DFT results

chalcopyrite MgSiAs₂ (I4̄2d, no. 122)
functional: r2SCAN
calculated min. direct gap: 1.470 eV
experimental value: optical gap 1.83 eV (at an unstated temperature)

beta-Ge₃N₄(0001) slab, 4.7-Å-thick slab
functional: HSE06@PBE
calculated min. direct gap: 1.375 eV

orthorhombic tridymite (SiO2) (C2221)
functional: AM05
calculated min. direct gap: 5.610 eV
experimental value: SiO2 (P42/mnm): optical gap 8.75 eV (single crystal, 290 K, optical absorption threshold)

fluorite CaF₂(111) slab, 12.5-Å-thick slab
functional: PBE
calculated min. direct gap: 6.852 eV
experimental value: bulk CaF2 (fluorite, Fm-3m): smallest direct gap 11.7 eV (single crystal, Γ15-Γ1 interband transition, above exciton peak, reflection spectra)